Computed values

With PET-MAD-S 1.6 (machine-learned potential), we obtain for GeSiC2 (P63mc) (on the lattice of SnSiC2) a c44 of 122.3 GPa.

Calculations on Cl6 Fe1 K3 Na1 (#166) with r2SCAN yield a highest spin magnetic moment among all atomic sites of 3.601 μ_B.

Calculations on As1 B2 Ga2 N3 (#187) (using the Al2B2N3As cell parameters) with LDA yield an average electron effective mass of 0.15 m_e.

Calculations on Mo1 Nb1 O5 (#38) (at 4 GPa) with HSEsol yield a magnetic moment of 0.1 μ_B/atom.

With PBEsol, we obtain for Co1 In2 Li3 O6 (#12) a mean atomic volume of 10 Å3/atom.

With PBE, we obtain for Ga1 N2 Sc1 (#156) a lowest optical phonon frequency at Γ (imaginary shown as negative) of 143.6 cm⁻¹.

With PBEsol, we obtain for Cr1 N2 W1 (#187) (-0.5% (0001) biaxial strain) a density of states N(E) averaged over approximately E_F ± 0.2 eV of 0.768 states/eV per atom, an average v_F of 3.500 10⁵ m/s, a spin polarisation in the vicinity of the Fermi level of 11.62 %, a highest spin magnetic moment among all atomic sites of 0.285 μ_B and an energy relative to the unstrained structure of 1.076 meV per atom.

With LDA, we obtain for Ge1 Ir3 Si2 Ti3 (#189) a density of states N(E) averaged over approximately E_F ± 0.2 eV of 0.674 states/eV per atom.

With r2SCAN, we obtain for ScTlSe2 (R-3m) a lowest optical phonon frequency at Γ (imaginary shown as negative) of 44.94 cm⁻¹.

With PBE, we obtain for SrCaPb2O6 (P4/mmm) (remark: doubtful: it includes the strain energy of another functional's geometry) a formation energy of -1.5 eV per atom.

With PBE, we obtain for Ca3 Ge4 Mn4 (#217) a highest spin magnetic moment among all atomic sites of 1.580 μ_B.

Measurements on unstrained Cs1 Hg1 Sb1 Se3 (Cmcm) find a band gap of 1.6 eV (powder, diffuse reflectance). Calculations on Cs1 Hg1 Sb1 Se3 (#36) (+2% (100) biaxial strain) with PBE0@PBE yield a calculated direct band gap of 2.442 eV.

Calculations on Cs3NbO8 (I-42m) with revTPSS yield an average electron effective mass of 2.26 m_e.

With PBEsol, we obtain for SrAg2Si2 (I4/mmm) (+2% biaxial strain in the (001) plane) a lowest optical phonon frequency at Γ (imaginary shown as negative) of 78.32 cm⁻¹.

Calculations on BaAl2RuO6 (P21/m) with MACE-MPA-0 (machine-learned potential) yield a Hill-averaged shear modulus G_H of 25.89 GPa and a Hill-averaged Young's modulus of 66.10 GPa.

In the lab, CdS (P63mc) shows a hole mass of 0.8 m_e (wurtzite). With PBE, we obtain for wurtzite CdS (P63mc) a m_h* (harmonic average over directions) of 0.331 m_e.

In experiments on Fe (Im-3m), the shear modulus is 82 GPa (α, 293 K), the Young's modulus is 197 GPa (refined iron) and the C44 is 112 GPa (α, single crystal, 293 K, ultrasonic). Calculations on bcc Fe (Im-3m) (started as Fmmm) with PBEsol yield a density of states N(E) averaged over approximately E_F ± 0.2 eV of 0.942 states/eV per atom, an average v_F of 4.176 10⁵ m/s, a spin polarisation in the vicinity of the Fermi level of 45.02 %, a Hill-averaged shear modulus G_H of 106.2 GPa, a Hill-averaged Young's modulus of 274.1 GPa and a c44 of 132.7 GPa.

With LDA, we obtain for Ba2ZrTiO6 (P4/mmm) (+2% biaxial strain in the (100) plane) an average electron effective mass of 0.60 m_e.

Calculations on Ce2Pt2CdPb (Cm) (+4.5% biaxial strain in the (001) plane, other dimensions held) with PBE yield a magnetic moment of 0.3 μ_B/atom.

Calculations on As3 Ca2 In3 (#99) with LDA yield a density of states N(E) averaged over approximately E_F ± 0.2 eV of 0.281 states/eV per atom.

Calculations on Al1 As6 Ga3 In2 (#1) (+1.2% (001) biaxial strain) with PET-OMAD-S (machine-learned potential) yield a mean atomic volume of 25 Å3/atom.

Calculations on a free-standing 2D crystal of Bi1 Te3 V1 with r²SCAN+D3(BJ) (remark: doubtful) yield a conduction band minimum below the vacuum level of 4.6 eV.

With PBEsol, we obtain for Al2 As1 Ga1 N2 (#156) a formation energy of -0.7 eV per atom.

Experimentally, Sc3BPb (Pm-3m) has a volume of 19.75 Å³/atom (diffraction). With r²SCAN+rVV10, we obtain for antiperovskite Sc3BPb a mean atomic volume of 20 Å3/atom.